| Formula | Space group | System | Method | Remark | Result | lab value |
|---|---|---|---|---|---|---|
| molybdenum (Mo) | - | - | AM05 | - | mean atomic volume 15.3 Å³ per atom | volume 15.59 Å³/atom (diffraction) |
| ordered InAs0.75Sb0.25 | Amm2 | biaxially strained by -3% in the (001) plane | DFT-HSE06 | doubtful: the step to a band edge, which was taken from another method's bands, may not hold here | calculated VBM–CBM gap 0.00 eV | - |
| tantalum pentoxide (Ta2O5) | Pmmn | - | AM05 | doubtful: it includes the strain energy of another functional's geometry | E_f -2.87 eV/atom | Ta2O5 (phase not stated): formation enthalpy -2090 kJ/mol (298 K) |
| Li3SbNi2O6 | C2/c | +0.75% biaxial strain in the (100) plane | DFT-PBE | - | maximum site-projected spin moment 1.535 μB; strain energy 0.800 meV/atom; mean biaxial stress (tension positive) 2.039 GPa | Li3SbNi2O6 (C2/m): ordered moment 1.62 μB (for Ni, at a low temperature, by neutron diffraction, on a powder) |
| lithium hexafluorophosphate (LiPF6) | R-3 | - | DFT-PBEsol | doubtful | hole effective mass (harmonic mean over directions) 8.486 m₀ | - |
| NiLi2H4 | I4/mmm | - | DFT-PBE | - | θD from elastic constants 421.4 K | - |
| α-Pd3Nb | - | - | DFT-PBE | - | DOS near EF (about ±0.4 eV) 0.525 states/eV per atom | - |
| PbSnO2 | Pma2 | - | rev-vdW-DF2 | - | calculated VBM–CBM gap 1.54 eV | - |
| LiPt4PBi2 | P4/mmm | - | RPBE | - | calculated VBM–CBM gap 0.00 eV | - |
| SnAg2Cd | F-43m | - | DFT-PBEsol | - | mean magnitude of the group velocity on the Fermi surface 9.603 10⁵ m/s | - |
| IrFe | R-3m | biaxially strained by -3% in the (0001) plane | PET-OMat-S (machine-learned potential) | - | strain energy 52.93 meV/atom; mean biaxial stress (tension positive) -23.73 GPa | - |
| yttrium oxytelluride (Y2O2Te) | I4/mmm | - | DFT-r2SCAN | - | calculated VBM–CBM gap 1.43 eV | - |
| TiZrHf2O8 | C222 | - | PET-OMAD-S (machine-learned potential) | - | mean atomic volume 13.3 Å³ per atom | - |
| ZnSiN2 | R3m | - | DFT (LDA) | - | E_f -0.82 eV/atom | - |
| YScInN3 | P3m1 | -3% uniaxial strain along [0001], other dimensions held | DFT-PBEsol | without LO-TO splitting | maximum zone-center phonon frequency (no LO-TO splitting) 604 cm-1 | - |
| LuYLa2O6 | Pm | - | MACE-MPA-0 (machine-learned potential) | - | mean atomic volume 14.9 Å³ per atom | - |
| ZrCr2CN2 | I4mm | biaxially strained by -2.4% in the (001) plane | r2SCAN+rVV10 | - | DOS near EF (about ±0.2 eV) 0.415 states/eV per atom; spin polarization near EF 63.41 %; maximum site-projected spin moment 2.808 μB | - |
| β′-RuTa | - | - | DFT-PBE | - | mean atomic volume 15.9 Å³ per atom | volume 15.37 Å³/atom (diffraction) |
| ZrSi2O6 | C222 | under 2 GPa pressure | HSE06@PBE | - | calculated VBM–CBM gap 6.82 eV | - |
| simple cubic bismuth | - | - | DFT-PBE | - | DOS near EF (about ±0.2 eV) 0.565 states/eV per atom; mean magnitude of the group velocity on the Fermi surface 16.46 10⁵ m/s | - |
| Mg2GeTiO6 | Cc | - | SevenNet-l3i5+D3(BJ) (machine-learned potential) | - | Hill shear modulus 42.14 GPa; E_VRH 111.1 GPa; Voigt-Reuss-Hill Poisson ratio ν_VRH 0.318; longitudinal sound speed in the polycrystalline material 6.617 km/s; S-wave velocity of the polycrystalline material 3.417 km/s; θD from elastic constants 494.8 K | - |
| Ge8S3Se2Te3 | C2/m | - | SevenNet-l3i5 (machine-learned potential) | - | E_f -0.14 eV/atom | - |
| In9ScLa2 | P-3m1 | biaxially strained by +1% in the (0001) plane | DFT-PBEsol | - | out-of-plane strain normal to (0001) -0.701 % | - |
| Sn4N4Cl3Br | - | sheet | DFT-PBEsol | doubtful | E_vac − E_VBM 6.55 eV | - |
| Ni4V4GeSi3 | Pm | - | DFT-r2SCAN | - | calculated VBM–CBM gap 0.00 eV | - |
| InCu2YO4 | C2/m | same cell size and shape as ScCu2InO4 | DFT-PBEsol | doubtful | hole effective mass (harmonic mean over directions) 3.123 m₀ | - |
| VSSe | P3m1 | biaxially strained by +2% in the (0001) plane | vdW-DF-cx | - | net magnetic moment μ 0.26 μB per atom | - |
| WSSe | - | ultrathin sheet | DFT-PBEsol | - | in-plane ⟨Y2D⟩ 137.1 N/m | - |
| ordered Sc0.5Ga0.5N | P3m1 | - | DFT-r2SCAN | without LO-TO splitting | maximum zone-center phonon frequency (no LO-TO splitting) 634 cm-1 | - |
| antifluorite potassium selenide | - | - | DFT-r2SCAN | - | effective mass of electrons 0.34 m₀ | - |
| AlBN2 | P3m1 | - | rev-vdW-DF2 | - | E_f -0.72 eV/atom | - |
| CdBaAs2O7 | P-1 | biaxially strained by +1.5% in the (001) plane | CHGNet 0.3.0 (machine-learned potential) | - | strain energy 1.634 meV/atom; mean biaxial stress (tension positive) 1.054 GPa | - |